Computed values

| Crystal | Space group | System | Functional | Remark | Result | experimental value |
|---|---|---|---|---|---|---|
| chromium(II) orthosilicate | #70 | - | r2SCAN+rVV10 | - | calculated density 4.34 g/cm³; decomposition energy (negative if stable) 113 meV atom⁻¹; E_coh 5.77 eV atom⁻¹ | - |
| mullite-type Bi₂Fe₄O₉ | - | - | r2SCAN meta-GGA | without scattering by spins | lattice thermal conductivity along the a axis at room temperature from the Boltzmann transport equation with r2SCAN 3.15 W/m-K; lattice thermal conductivity along the b axis at room temperature (BTE, r2SCAN) 3.73 W/m-K; c-axis phonon thermal conductivity κph at room temperature (Boltzmann transport equation, r²SCAN meta-GGA) 3.84 W/m-K; r2SCAN-BTE orientationally averaged lattice thermal conductivity at room temperature in the isotopically pure limit 3.59 W/m-K; highest principal lattice thermal conductivity (LTC) at room temperature from an r2SCAN phonon BTE calculation 3.84 W/m-K | - |
| magnesium germanium nitride | #122 | - | HSE06 hybrid DFT | - | calculated VBM–CBM gap 3.96 eV | MgGeN2 (Pna21): band gap 4.28 eV (film, optical transmittance) |
| CaAg₂GeSe₄ | #23 | - | HSE06 hybrid DFT | - | calculated VBM–CBM gap 0.63 eV | - |
| Bi₂FeTe₄ | #62 | - | HSE06 hybrid DFT | - | calculated min. direct gap 1.31 eV | - |
| AgIn₃P₂Te₂ | #115 | - | r2SCAN meta-GGA | - | net spin moment 0.00 μ_B/atom | - |
| gamma-magnesium orthogermanate | - | temperature: 300, grain: 50, mass of: Ge, mass: 28.1 | Boltzmann equation in r2SCAN, with Ge's mass set to 28.1 | - | mean LTC at room temperature and 50 nm grain size from BTE calculations with the r2SCAN meta-GGA after changing one element's atomic mass 17.47 W/m-K | - |
| iron germanide | #12 | - | r2SCAN, with independent particles | - | Im(ñ) of the film at 365 nm 2.14; film refractive index at 365 nm 2.59 | - |
| Hf₂PtCu | #225 | - | r2SCAN meta-GGA | - | G-modulus 31 GPa; E 87 GPa | - |
| Nb₆MoRu | #166 | spin-orbit: if heavy | phonons alone in r2SCAN, at 300 K | - | resistivity due to electron-phonon scattering at room temperature 10.53 μΩ·cm; electron mean free path λ at room temperature (r2SCAN, with any SOC correction) 7.3 nm | - |
| Pr₃RuCl₃ | #62 | - | r2SCAN+rVV10 | - | ΔEf -1.71 eV atom⁻¹ | - |
| Ba₂TiOF₆ | #12 | - | r2SCAN+U+rVV10, without spin-orbit coupling, over all directions | - | CBM effective mass 19.69 m0 | - |
| Sc₅Si₆ | #65 | - | r2SCAN, from the optical spectrum | - | intraband plasma energy ħω_p 3.32 eV | - |
| Mg₃Al₂Se₆ | #146 | (02-21) surface | r2SCAN+rVV10 | - | surface energy γ 0.63 J/m² | - |
| L21 Fe₂TiSi | - | temperature: 300 | Boltzmann equation in PBEsol | - | PBEsol-BTE ⟨κ_lat⟩ at room temperature 62.85 W/m-K; smallest eigenvalue of κ_lat (PBEsol, phonon BTE, T = 300 K) 62.85 W/m-K; ratio of highest to lowest directional lattice thermal conductivity at room temperature from the Boltzmann transport equation with PBEsol 1.00; average fractional linewidth Γ/ω at room temperature from the phonon BTE with PBEsol force constants 0.19 %; κC/(κP + κC) at room temperature (PBEsol phonon BTE) 0.33 % | - |
| ordered Hg₀.₅Cd₀.₅Te | #160 | - | r2SCAN+rVV10 | - | highest principal lattice thermal conductivity (LTC) at room temperature from an r2SCAN phonon BTE calculation 1.18 W/m-K | - |